With DFT (PBEsol), we obtain for LuSbO4 in Cmmm a volume per atom of 13 A^3/atom.

With PET-MAD-S 1.6+D3(BJ) (machine-learned potential), we obtain for Mg2TaN3 in Cmc2_1, No. 36 a volume per atom of 13 A^3/atom.

With r2SCAN+SOC, we obtain for V2AlC in R-3m, No. 166 a volume per atom of 12 A^3/atom.

Calculations on MgCdZnO3 in P3m1 with WC yield a volume per atom of 13 A^3/atom.

Calculations on Ba3Zn2As4 in C2/m, No. 12 with MACE-MPA-0 (machine-learned potential) yield a volume per atom of 29 A^3/atom. Experimentally, it has a volume of 28.08 Å³/atom (296 K, diffraction).

With rVV10, we obtain for ScSCl in Pmmn, No. 59 a volume per atom of 23 A^3/atom.

With DFT (PBEsol), we obtain for Y3Au3Ag3Al2Ga in Imm2 (+3.6% uniaxial strain along [001]) a volume per atom of 19 A^3/atom.

With DFT (LDA), we obtain for ScSnN in P-6m2, No. 187 a volume per atom of 16 A^3/atom.

Calculations on hcp Ti (+1% isotropic strain within the (10-10) plane) with GFN1-xTB (tight binding) yield a volume per atom of 18 A^3/atom. Experimentally, unstrained Ti (P63/mmc) has a volume of 17.66 Å³/atom (diffraction).

Calculations on ordered Sc0.25Ga0.25Al0.5N in Cmmm, No. 65 with DFT (LDA) yield a volume per atom of 9 A^3/atom.

With DFT (PBEsol), we obtain for Al2S3 in R-3c, No. 167 (pressurized to 4 GPa) a volume per atom of 16 A^3/atom.

With DFT (PBEsol), we obtain for In2Al2N3Sb in Pm, No. 6 (+3% isotropic strain within the (100) plane) a volume per atom of 17 A^3/atom.

With HISS, we obtain for Hf2Ag in I4/mmm, No. 139 a volume per atom of 21 A^3/atom.

With PET-OMat-S (machine-learned potential), we obtain for CoSnCl5F in P1, No. 1 (pressurized to 2 GPa) a volume per atom of 21 A^3/atom.

Calculations on In7P2As2Sb3 in R3m, No. 160 with DFT (PBEsol) yield a volume per atom of 30 A^3/atom.

Calculations on LaIr in Cmcm, No. 63 with vdW-DF yield a volume per atom of 25 A^3/atom.

Calculations on HfZr2Co3Zn3In3 in Imm2 with optB88-vdW yield a volume per atom of 17 A^3/atom.

With HISS, we obtain for Ba6AlGaO10 in I-42m a volume per atom of 17 A^3/atom.

Calculations on Rb2TlInBr4 in P2/m, No. 10 with DFT (r2SCAN) yield a volume per atom of 39 A^3/atom.

Calculations on LiNbO3-type MgTiO3 (uniaxial strain ∥ [11-20]: -1%) with PET-OMat-S (machine-learned potential) yield a volume per atom of 10 A^3/atom. In experiments on unstrained MgTiO3 (R-3), the volume is 10.26 Å³/atom (diffraction).

Calculations on InAl3P2As2 in Amm2 (+1.2% uniaxial strain along [100]) with GFN1-xTB (tight binding) yield a volume per atom of 23 A^3/atom.

With revM06, we obtain for NaRhTe2 in P-3m1 a volume per atom of 25 A^3/atom.

With MS-PBEl, we obtain for D03 Cu3Al (uniaxial strain ∥ [111]: +1.5%) a volume per atom of 12 A^3/atom.

Calculations on YAu2Ge2 in I4/mmm, No. 139 (pressurized to 6 GPa) with DFT (r2SCAN) yield a volume per atom of 19 A^3/atom.